Bi2InS4 (R-3m)
functional: r2SCAN+rVV10
bulk modulus: 36 GPa

K3SmBr6 (R3)
functional: r2SCAN+rVV10
V/N: 38 Å3/atom

pyrite-type MgSe2
functional: r2SCAN+rVV10
lowest zone-centre optical mode frequency: 81 1/cm
ω_max(Γ) with LO–TO splitting: 302 1/cm

Rh3Ge7 (Im-3m), (211) surface
functional: r2SCAN
vacuum work function: 4.5 eV

Ca7FePt24O48 (Cmmm)
functional: HSE06
computed band gap: 1.1 eV

Cu2CdSnSe2S2 (C2)
functional: r2SCAN+rVV10
mass per unit volume: 5.36 g/cc
ΔE vs. competing phases: 18 meV/atom
cohesion energy: 3.56 eV/atom

Mg5SeS4 (I4/mmm)
functional: r2SCAN+rVV10
effective static dielectric constant seen by a point charge: 15.1

V5S4 (I4/m)
functional: PBEsol
mass per unit volume: 5.21 g/cc
ΔE vs. competing phases: -60 meV/atom
total DOS at the Fermi energy: 0.60 per eV per atom

La2Cu2O5 (Pbam)
functional: r2SCAN
elastic shear modulus: 61 GPa
Young modulus: 159 GPa

FeCoSn2 (P2/m)
functional: r2SCAN
maximum local magnetic moment: 2.83 μ_B
Js: 0.00 T
absolute value of the spin polarization at EF: 0.00 %
energetic preference for ferromagnetism over the lowest-lying alternative ordering: -23 meV per magnetic atom

PdSi (palladium monosilicide) (P213)
functional: r2SCAN
average energy of a set of vacancies: -1.38 eV

La3N2 (P-3m1)
functional: r2SCAN+D4
V/N: 23 Å3/atom

LaScO3 (lanthanum scandate) (R-3c)
functional: r2SCAN+rVV10
magnetization M: 0.0 Bohr magnetons per atom

layered perovskite strontium pyroniobate (Cmc21)
functional: r2SCAN
V/N: 14 Å3/atom
experiment: volume 13.58 Å³/atom (diffraction)

BaMgTe2O7 (Ama2)
functional: r2SCAN+rVV10
V/N: 14 Å3/atom
experiment: volume 14.04 Å³/atom (296 K, diffraction)

DyBiSe3 (R3m)
functional: rev-vdW-DF2
remark: 4f moments left out
magnetization M: 0.0 Bohr magnetons per atom

SrPbO2 (P21/m)
functional: HSE06
computed band gap: 1.9 eV

TiBe12 (I4/mmm), (111) surface
functional: r2SCAN
vacuum work function: 4.8 eV

niobium indium carbide MAX phase
functional: r2SCAN
magnetization M: 0.0 Bohr magnetons per atom

Sb16Se21S3 (P-1), Ge substitutional on Se (GeSe)
functional: r2SCAN+rVV10, against HSE06's band edges
donor ionization energy: 0.81 eV
energy of the defect's acceptor level (E_VBM = 0): 0.98 eV
depth of the defect's deepest level from the nearer band edge: 0.67 eV
defect emission peak energy: 0.38 eV
classical capture barrier: 0.10 eV

Bi16Ti15SnO56 (P-1)
functional: r2SCAN
magnetization M: 0.0 Bohr magnetons per atom

Ba3Bi5 (Fdd2)
functional: r2SCAN
ΔEf: -0.9 eV/atom

BaGd2ZnO5 (Pnma)
functional: r2SCAN
V/N: 14 Å3/atom
experiment: volume 14.36 Å³/atom (diffraction)

In4Se3S2 (C2/m)
functional: r2SCAN+rVV10
elastic shear modulus: 11 GPa
Young modulus: 27 GPa